Simulation summary

formula; space group; case; experiment; method; remark; calculated band-gap energy [eV]
ScAlN₂; No. 115; +1% biaxial strain in the (001) plane; -; GW (G₀W₀@HSE06); -; 3.68
AgGaSe2O8; C2/m; -; -; HSEsol; -; 3.13
AgAlSO₅; No. 15; -; -; HSE; -; 4.43
orthorhombic lead monoxide; -; -0.5% biaxial strain in the (100) plane; unstrained PbO (orthorhombic, Pbcm): band gap 2.67 eV (300 K, indirect); rVV10; -; 1.85
AuCuF₆; No. 148; -; -; r²SCAN; doubtful: two programs disagree under PBEsol; 0.10
hexagonal lanthana; No. 164; -1% uniaxial strain along [1-100]; unstrained La2O3 (P-3m1): band gap 5.4 eV (single crystal, optical absorption edge); DD-RSH-CAM; -; 6.33
Na2Li2CaP2; R-3m; -2.4% uniaxial strain along [1-100], other dimensions held; -; HSE; -; 1.80
Ca₂SeTe; No. 166; -; -; MS1; -; 2.13
In₃Te₄; No. 166; +1.5% uniaxial strain along [1-100], other dimensions held; -; BEEF-vdW; -; 0.00
zircon-type lanthanum vanadate; -; +3% uniaxial strain along [001]; unstrained LaVO4 (monoclinic monazite, P21/c): band gap 3.5 eV (powder); AM05; -; 2.92
Li₂SnN₂; No. 164; -; -; GGA-PBEsol; -; 2.04
Ca₂AgGa; No. 225; -; -; HSE12s; -; 0.00
VNi₂; No. 139; -; -; SG4; -; 0.00
CaAgCu; No. 129; on the lattice of CaMgCu; -; AM05; -; 0.00
Na₂TlNbO₄; No. 121; -3% biaxial strain in the (001) plane, other dimensions held; -; PBEsol0; -; 5.07
LuAsO4; I41/a; -; -; DFT-LDA; -; 3.77